DFT results

Crystal, Space group, Theory, Computed energy band gap [eV], experiment
monoclinic CaCO3·5H2O, Cc, hybrid DFT (HSE06), 6.7, -
LiFe2NbO6, Pbcn, DFT (r2SCAN), 1.5, -
GaAl2V3O12, I-4, hybrid DFT (HSE06), 5.2, -
hexagonal niobium manganese aluminum silicide Nb3Mn3AlSi2, P-62m, DFT (r2SCAN), 0.0, -
trigonal SnIrTeSe6, P-31m, r2SCAN+rVV10, 0.8, -
hexagonal iron gallium oxide FeGaO3, P63/mmc, r2SCAN+U, 2.0, "FeGaO3 (Pna21): band gap 2.7 eV (approximate value, photocatalyst powder)"
monoclinic lead tantalum oxide PbTa4O11, P2/c, r2SCANh, 4.5, PbTa4O11 (R3): band gap 3.8 eV (powder)
WS2, P-6m2, DD-r2SCANH with spin-orbit coupling, 1.9, "WS2 (P-6m2): optical gap 2.0 eV (film, 1 layer, photoluminescence)"
orthorhombic Fr-Ra-Sr-Bi compound Fr2RaSrBi2, Pmc21, r2SCAN+rVV10, 0.7, -
TiW2O7, Cmmm, r2SCAN+U+rVV10, 0.0, -
SnCl2, Fm-3m, hybrid DFT (HSE06), 3.6, SnCl2 (Pnma): band gap 3.9 eV
rhombohedral aluminum molybdenum oxide AlMo3O6, R-3, r2SCAN+U, 3.2, -
monoclinic copper gold sulfide CuAuS2, C2/m, r2SCANh, 0.8, -
zinc-blende GeC, -, DFT (r2SCAN), 1.9, -
rhombohedral gallium vanadium sulfide Ga2V2S5, R3m, hybrid DFT (HSE06), 1.5, -
tetragonal strontium bromide SrBr2, P42/mnm, hybrid DFT (HSE06), 5.6, -